First-principles data

| Formula | Space group | Case | Functional | Remark | Result | measured |
|---|---|---|---|---|---|---|
| cubic perovskite BaNbO$_3$ | Pm$\bar{3}$m | - | r2SCAN | - | shear elastic modulus 99 GPa; modulus of elasticity in tension 253 GPa | - |
| Cr$_2$SnGe | I4/mmm | - | r2SCAN | - | heat of formation 0.2 eV/atom | - |
| ZnWN$_2$ | P3m1 | (11$\bar{2}$0) slab | r2SCAN | - | workfunction 4.3 eV | - |
| LuMn$_2$Al$_4$ | I4/mmm | double counting: fixed, bands: r2scan, kelvin: 600 | r2SCAN+DMFT at 600 K with a fixed double counting | - | magnetic-ion character at the poorer band edge in DMFT, set to 0 if gapless or if a wide band determines the gap 0.00 % | - |
| Zr3Ti3MnSb2 | P-62m | - | r2SCAN | - | magnetic moment 0.0 Bohr magnetons per atom | - |
| Al$_2$Ti$_3$O$_5$ | P$\bar{1}$ | - | r2SCAN+U | - | heat of formation -2.7 eV/atom | - |
| tetragonal FeV$_2$O$_4$ | - | - | r2SCAN | - | heat of formation -2.3 eV/atom | - |
| Fe4ErGe2 | P42/mnm | - | r2SCAN | 4f moments left out | magnetic moment 1.4 Bohr magnetons per atom | - |
| HfWN$_3$ | Pnma | - | PBEsol | - | magnetic moment 0.0 Bohr magnetons per atom | - |
| HfRh$_6$Zn$_5$ | Cmmm | - | r2SCAN | - | bulk modulus 196 GPa | - |
| Ba$_4$Ca$_2$In$_4$NOF$_{25}$ | Pm | - | r2SCAN | - | heat of formation -3.3 eV/atom | - |
| CoGa$_3$ | P4$_2$/mnm | (111) slab, no spin | r2SCAN | - | workfunction 4.3 eV | - |
| Li$_3$WO$_4$(OH) | P$\bar{1}$ | (11$\bar{1}$) slab | r2SCAN | - | IP 6.9 eV | - |
| monoclinic Cu$_2$SiS$_3$ | Cc | - | r2SCAN | - | volume 17 Å3/atom | - |
| MgZrN2 | I41/amd | - | AFQMC on cohesion (against r2SCAN) | - | AFQMC correction to E$_{coh}$ 0.07 eV/atom | - |
| Ba6Bi2O11 | P1 | (1-21) surface | r2SCAN | perhaps lowered by a distortion | E$_{surf}$ 0.8 J/m² | - |
| BaMoSe$_4$ | I4$_1$/a | - | r2SCAN | - | mass density 4.68 g/cc; cohesive energy per atom 3.96 eV/atom | - |
| SnWO$_5$ | P1 | - | r2SCAN+rVV10 | - | heat of formation -2.1 eV/atom | - |
| Li$_2$MgAs$_2$ | C2/m | - | r2SCAN+rVV10 | - | heat of formation -0.7 eV/atom | - |
| Na$_3$CdBiO | Cmcm | - | r2SCAN with spin-orbit coupling | - | r2SCAN+SOC band gap 0.00 eV | - |
| CuSiO3 | P-1 | - | r2SCAN+U+rVV10 | - | mass density 4.22 g/cc; energy above the convex hull of competing phases 39 meV per atom | - |
| Ti$_4$CrGa$_{14}$Ge | I4/m | - | PBEsol | - | bulk modulus 110 GPa | - |
| hexagonal-diamond Ge | P6$_3$/mmc | - | HSEsol | - | volume 22 Å3/atom | Ge (Fd-3m): volume = 22.64 Å³/atom (298 K, diffraction) |
| Bi$_2$O$_3$ | Fdd2 | - | r2SCAN | - | magnetic moment 0.0 Bohr magnetons per atom | - |